DFT results

| formula | symmetry | case | method | remark | result | expt. |
|---|---|---|---|---|---|---|
| trigonal Pt$_{2}$Se$_{3}$Te | P-3m1, No. 164 | $\mathrm{V_{Se}}$ (q = 0) (site 2 of 3), cell size N$_{atoms}$ = 36 | PBE+D3(BJ) | - | mean outward shift of the defect site's first shell of neighbours -0.009 Å; largest shift of a host atom 0.134 Å | - |
| L10 NiFe | P4/mmm, No. 123 | (110)-oriented surface, film 7.0 angstroms in thickness | DFT-PBE | doubtful | spin polarisation near the Fermi level -65.54 % | - |
| In2Al3As5 | Cm | - | DFT-PBEsol | - | lattice constant a 7.144 Å; lattice constant b 20.67 Å; lattice constant c 4.129 Å | - |
| monoclinic AgAl$_{5}$ | C2/m, No. 12 | - | r²SCAN+rVV10 | - | density of states within about 0.2 eV of the Fermi level 0.337 states/eV per atom | - |
| layered perovskite Sr$_{2}$VO$_{4}$ | - | (001)-oriented surface, film 6.3 angstroms in thickness | DFT-r2SCAN | - | surface energy 0.73 J/m² | - |
| rhombohedral cesium hexafluoroarsenate (CsAsF$_{6}$) | R-3, No. 148 | (11-20)-oriented surface, film 11.1 angstroms in thickness | DFT-r2SCAN | - | surface energy 0.10 J/m² | - |
| Ta2NbN3 | P-62c | (10-10) surface, 13.6 Å film | DFT-PBEsol | doubtful: it includes the strain energy of another functional's geometry | surface energy 3.34 J/m² | - |
| SnSi4C5 | Cm | neutral Si vacancy (site 3 of 4), 30-atom cell | DFT-PBEsol | doubtful | net spin moment of the cell 1.926 μB | - |
| orthorhombic ZrTiNb$_{2}$B$_{8}$ | Cmmm, No. 65 | - | DFT-r2SCAN | - | formation energy -0.92 eV per atom | - |
| monoclinic Ga$_{6}$As$_{2}$Sb$_{3}$P | Cm, No. 8 | - | DFT-PBEsol | - | energy of mixing from Ga3AsSb2 and Ga3AsP2 in the Cmc21 structure 26.98 meV/atom | - |
| Li$_{2}$AgPb | - | (110) thin film, ≈9 Å thick, Pb → Sb substitution at the outermost Pb sites | DFT (LDA) | - | density of states within about 0.2 eV of the Fermi level 0.271 states/eV per atom | - |
| orthorhombic CrNiTe$_{2}$ | Imm2, No. 44 | - | SevenNet-l3i5 (machine-learned potential) | - | bulk modulus 74 GPa | - |
| orthorhombic GaAlN$_{2}$ | Pmc2$_{1}$, No. 26 | $\mathrm{B_{Ga}}$, substitution level 1/8 | DFT-PBE | - | substitution energy 0.30 eV | - |
| trigonal ScGe$_{2}$SbTe$_{5}$ | P3m1, No. 156 | $\mathrm{V_{Sb}}$ (q = 0), cell size N$_{atoms}$ = 36 | r²SCAN+rVV10 | - | mean outward shift of the defect site's first shell of neighbours -0.068 Å; largest shift of a host atom 0.254 Å | - |
| trigonal SnSi$_{3}$ | P3m1, No. 156 | $\mathrm{Ga_{Sn}}$, substitution level 1/9 | DFT-PBE | - | substitution energy -0.36 eV | - |
| monoclinic lithium zirconate | C2/c, No. 15 | (010)-oriented surface, film 9.1 angstroms in thickness | HSE06@PBE | - | electron affinity 1.78 eV | - |
| tetragonal TiWRh$_{2}$ | P4/mmm, No. 123 | (110)-oriented surface, film 9.8 angstroms in thickness | DFT-PBEsol | - | density of states within about 0.2 eV of the Fermi level 1.071 states/eV per atom | - |
| InScAl2O6 | P21/c | - | DFT-PBE | - | computed smallest direct gap 1.938 eV | - |
| monoclinic Fe$_{2}$TeS$_{3}$ | Pm, No. 6 | - | DFT-PBE | - | computed band gap 0.27 eV | - |
| trigonal CrFeTe$_{2}$ | P-3m1, No. 164 | (10-10)-oriented surface, film 3.5 angstroms in thickness | DFT-PBE | doubtful: it includes the strain energy of another functional's geometry | surface energy 0.43 J/m² | - |
| hexagonal Al$_{2}$H$_{3}$P$_{3}$O$_{9}$ | P6$_{3}$/m, No. 176 | $\mathrm{N_{O}}$ (2-fold site), substitution level 1/18 | HSE06@PBE | - | computed widest gap near the Fermi level 3.998 eV; computed gap between filled and empty levels 2.870 eV; net spin moment of the cell 1 μB; largest spin moment on one atom 0.284 μB | - |
| NaCrSe2 | R-3m | V substituting for Cr, 1 in 7 | DFT-PBE | - | net spin moment of the cell 20 μB; largest spin moment on one atom 3.016 μB | - |
| In4S5Se | C2 | (100) surface, 14.6 Å film | DFT-PBE | - | mean distance to the nearest neighbour 2.572 Å; distance between the film's outermost nuclei 12.84 Å; shortest distance between two atoms 2.503 Å | - |
| orthorhombic RbO | Immm, No. 71 | - | DFT-r2SCAN | - | lattice constant a 4.185 Å; lattice constant b 5.995 Å; lattice constant c 7.074 Å; density 3.797 g/cm³; mean distance to the nearest neighbour 2.167 Å; shortest distance between two atoms 1.518 Å | a = 4.201 Å (experimental cell quoted from Crystal Structures 1, on the paper's own axes), density 3.65 g/cm³ (orthorhombic) |
| rhombohedral TiVAl$_{2}$O$_{6}$ | R-3, No. 148 | $\mathrm{Al_{V}}$ (q = 0), cell size N$_{atoms}$ = 40 | DFT-PBE | - | net spin moment of the cell 10 μB; largest spin moment on one atom 1.782 μB | - |
| ilmenite-type MnNiO3 | R-3 | neutral O vacancy, 40-atom cell, from the pure elements | RPBE | doubtful: it includes the strain energy of another functional's geometry | formation energy 2.87 eV | - |
| trigonal KBa$_{2}$Nb$_{3}$O$_{9}$ | P-3m1, No. 164 | - | DFT-PBEsol | - | lattice constant a 5.724 Å; lattice constant c 7.016 Å | - |
| rhombohedral Pb$_{4}$SnSe$_{5}$ | R-3m, No. 166 | (11-20)-oriented surface, film 4.3 angstroms in thickness | DFT-PBE | - | electron affinity 3.34 eV | - |
| hexagonal TiWCo$_{4}$ | P-6m2, No. 187 | - | DFT (LDA) | - | net magnetic moment 0.30 μB per atom | - |
| CuPt-ordered InGaAs2 | R3m | neutral In vacancy, 28-atom cell | DFT-PBEsol | doubtful | net spin moment of the cell 0.168 μB; largest spin moment on one atom 0.024 μB | - |
| monoclinic manganese phosphorus trisulfide (MnPS$_{3}$) | C2/m, No. 12 | $\mathrm{V_{Mn}}$ (q = 0), cell size N$_{atoms}$ = 30 | rev-vdW-DF2 | - | net spin moment of the cell 3 μB; largest spin moment on one atom 4.158 μB | - |
| monoclinic InAl$_{3}$As$_{3}$P | Cm, No. 8 | - | GFN1-xTB (tight binding) | - | highest zone-centre vibration of the computed cell 425.3 cm⁻¹ | - |